First-principles data

PET-OMat-S (machine-learned potential) predicts that TiCrS4 (space group P2/m) (remark: doubtful: it includes the strain energy of another functional's geometry) has a formation energy from the elements of -0.9 eV/atom.
DFT (PBE) gives the monoclinic zirconium(IV) oxide (010) surface (space group No. 14) (thickness t = 13.1 Å) a mean nearest-neighbour distance of 2.055 Å, a vertical distance between the film's topmost and bottommost nuclei of 12.09 Å and a minimum nearest-neighbour distance of 1.929 Å.
DFT (PBEsol) predicts that a slab model of the (001) surface of Cu2Co (around 11 Å in thickness) has an a-axis length of 2.449 Å, a mean nearest-neighbour distance of 2.449 Å and a separation of the outermost nuclei along the surface normal of 9.087 Å.
PET-OMat-S (machine-learned potential) gives Pb10S8TeSe (space group No. 2) a G_VRH of 24.75 GPa, a Young's modulus (Voigt–Reuss–Hill average) of 63.25 GPa, a Γ-point frequency of the computational cell's topmost phonon branch of 207.2 cm^-1, a mixing energy relative to Pb5S4Se and Pb5S4Te in the C2/m structure of 1.604 meV/atom, a VRH Poisson's ratio of 0.278 and a longitudinal sound velocity v_l (polycrystalline) of 3.280 km s⁻¹.
rev-vdW-DF2 predicts that MoWSe2Te2 (space group No. 8) has an average spacing between adjacent layers of 6.863 Å.
DFT (PBE) gives GaCoZn2N (space group No. 123) a near-Fermi-level density of states (DOS, window half-width ≈ 0.4 eV) of 0.584 states/eV per atom, a spin polarisation in the vicinity of the Fermi level of -8.74 % and a maximum local spin moment of 0.478 μB.
DFT (PBEsol) gives the RuRe (10-10) surface (space group No. 166) (thickness t = 5.5 Å) a mean nearest-neighbour distance of 2.587 Å, a vertical distance between the film's topmost and bottommost nuclei of 4.439 Å and a minimum nearest-neighbour distance of 2.574 Å.
DFT (PBE) gives common salt an a-axis length of 5.708 Å, a calculated density of 2.087 g cm⁻³, a mean nearest-neighbour distance of 2.854 Å and an average distance between Na and its 6 nearest neighbours of 2.854 Å. In experiments on it, a = 5.64 Å (cubic) and the density is 2.163 g/cm³ (cubic, single crystal, 298 K).
r2SCAN+D3(BJ) predicts that a Nb_Ti center in MoTiS3Se (space group No. 156) (1 of 4 replaced) (remark: doubtful) has a near-Fermi-level density of states (DOS, window half-width ≈ 0.4 eV) of 0.263 states/eV per atom.
PBE0@PBE gives a neutral O vacancy (site 2 of 2) in MgTa2O6 (space group P42/mnm) (36-atom cell) a calculated maximum gap around the Fermi energy of 3.207 eV and a calculated energy gap between occupied and unoccupied states of 2.335 eV. Experiment gives undoped MgTa2O6 (P42/mnm) a band gap of 4.28 eV (absorption edge in optical transmission).
DFT (PBEsol) gives a Ta_Li^{×} center (site 1 of 2) in NbTaLi2O6 (space group No. 146) (40-atom supercell, referenced to the pure elements) a defect formation enthalpy ΔH_f of 2.9 eV.
revPBE gives the orthorhombic nickel monogermanide (010) surface (space group No. 62) (thickness t = 7.0 Å) a near-Fermi-level density of states (DOS, window half-width ≈ 0.4 eV) of 0.549 states/eV per atom.
DFT (r2SCAN) gives W2Sn2S4TeSe3 (space group No. 156) (remark: doubtful: it includes the strain energy of another functional's geometry) a formation energy from the elements of -0.3 eV/atom.
DFT-LDA predicts that lithium hexafluoroplatinate(IV) (space group No. 136) has an atomic volume of 10 Å³ per atom. In experiments on it, the volume is 10.93 Å³/atom (150 K, diffraction).
PBE+D3(BJ) gives a two-dimensional crystal of GaTlSeTe (space group No. 160) (3L) a cleavage energy of 0.3 J/m^2.
MACE-MPA-0 (machine-learned potential) predicts that the NiZrSi2 (100) surface (space group No. 31) (thickness t = 3.8 Å) has a γ_surf of 1.6 J/m^2.
PBE+D3(BJ) predicts that Ge6SiC3 (space group No. 8) has a near-Fermi-level density of states (DOS, window half-width ≈ 0.4 eV) of 0.078 states/eV per atom.
DFT (PBEsol) gives diniobium pentoxide (space group No. 59) a formation energy from the elements of -2.8 eV/atom. Measurements on Nb2O5 (α, P2/m) find a formation enthalpy of -1902 kJ/mol (298 K).
revPBE gives Heusler Co2MnSi (space group No. 225) (remark: doubtful) a near-Fermi-level density of states (DOS, window half-width ≈ 0.2 eV) of 0.290 states/eV per atom and a spin polarisation in the vicinity of the Fermi level of 99.66 %.
DFT (PBE) gives a P_i^{×} center in BaLi4P2 (space group No. 141) (28-atom supercell, referenced to the pure elements) (remark: doubtful: it includes the strain energy of another functional's geometry) a defect formation enthalpy ΔH_f of 0.7 eV.
DFT (r2SCAN) gives the ordered CdS0.75Te0.25 (11-20) surface (space group No. 166) (thickness t = 5.8 Å) a work function of 5.0 eV.
SevenNet-l3i5 (machine-learned potential) gives the Al2Ti (010) surface (space group No. 65) (thickness t = 6.1 Å) a γ_surf of 1.5 J/m^2.
SevenNet-l3i5 (machine-learned potential) predicts that KLiTaNbO6 (space group C2) (remark: doubtful: the cell and its end members may not have kept one structure) has a mixing energy relative to KLiTa2O6 and KLiNb2O6 in the C2 structure of 1.936 meV/atom.
DFT (PBEsol) predicts that Sc3GaO6 (space group No. 148) has a calculated maximum gap around the Fermi energy of 4.219 eV and a calculated energy gap between occupied and unoccupied states of 4.219 eV.